Computed values

Compound; Space group; System; expt.; Method; Result
L10 CoPt; No. 123; ferromagnetic (001) sheets with alternating magnetization; CoPt (P4/mmm): ordered moment 1.7 μB (for Co, on a powder); DFT-PBE; "density of states within about 0.4 eV of the Fermi level 1.257 states/eV per atom; largest spin moment on one atom 1.835 μB"
Mo3 Nb1 S8; No. 25; -; -; PBE+D3(BJ); density of states within about 0.4 eV of the Fermi level 0.240 states/eV per atom